First-principles data

[GFN1-xTB (tight binding)] monoclinic CoNi2PtSi4 [Pm, No. 6], (001)-plane biaxial strain: +1% (remark: doubtful: it relaxed to a cell whose proportions differ from the given one's by over 8%): strain energy = 1.543 meV per atom, average in-plane stress (tensile positive) = 1.638 GPa
[r2SCAN+D3(BJ)] orthorhombic GeS2 (germanium disulfide) [Ibam, No. 72], +2.4% (001) biaxial strain, out-of-plane dimension fixed: mean nearest-neighbour distance = 2.228 angstrom, minimum first-shell coordination distance d_min of Ge = 2.228 angstrom, maximum distance from Ge to its first-shell neighbors = 2.228 angstrom
[MACE-MPA-0 (machine-learned potential)] cubic AlAs4B3 [P-43m, No. 215], (001)-plane biaxial strain: -4.5%: volume per atom = 15 Å³ per atom
[revPBE] hexagonal ordered Zr0.5Hf0.5N [P-6m2, No. 187], cell parameters taken from ZrTiN2 (remark: doubtful): ⟨vF⟩ = 5.208 10⁵ m/s
[GGA-PBE] trigonal GaN3Sc2 [P-3m1, No. 164], under 3 GPa pressure: minimum optical phonon frequency ω_min at the Γ point (imaginary modes negative) = 115.1 cm⁻¹
[GGA-PBE] NbWMo [P3m1], at 6 GPa: volume per atom = 16 Å³ per atom
[GGA-PBE] tetragonal AlLa2O6Ru [P4/mmm, No. 123]: volume per atom = 12 Å³ per atom
[SevenNet-l3i5 (machine-learned potential)] monoclinic NiSi8Ti7 [Pm, No. 6], (001)-plane biaxial strain: -1.2%: volume per atom = 14 Å³ per atom
[PBE+rVV10L] tetragonal CuGaS4Zn2 [I-42m, No. 121]: hole effective mass (harmonic mean over directions) = 0.426 m₀
[GGA-PBE] orthorhombic Ge2O6SiZr [Pmm2, No. 25]: calculated energy gap = 1.7 eV
[GGA-PBEsol] monoclinic HgO2Pt [P2_1/c, No. 14], -2% [010] uniaxial strain: volume per atom = 15 Å³ per atom
[r²SCAN] VCuI2H [P2/m]: total magnetic moment per atom = 0.0 Bohr magnetons per atom
[GGA-PBE] monoclinic ordered Ba0.5Ca0.5Sb2 [Pm, No. 6], (001)-plane biaxial strain: +0.8%: strain energy = 0.705 meV per atom, average in-plane stress (tensile positive) = 0.429 GPa
[GGA-PBEsol] CaPb2Zr3O9 [Amm2], -2% uniaxial strain along [010]: maximum distance from Pb to its first-shell neighbors = 2.344 angstrom, average transverse strain = 0.715 %
[GGA-PBE] CsPbBr3 [Pm-3m], on the lattice of CsHgBr3: hole effective mass (harmonic mean over directions) = 0.092 m₀; vs observed: unstrained CsPbBr3 (Pnma): hole mass = 0.24 m_e (single crystal, angle-resolved photoelectron spectroscopy)
[SevenNet-l3i5 (machine-learned potential)] trigonal ordered ScIn0.5Ga0.5S3 [P-3m1, No. 164]: volume per atom = 23 Å³ per atom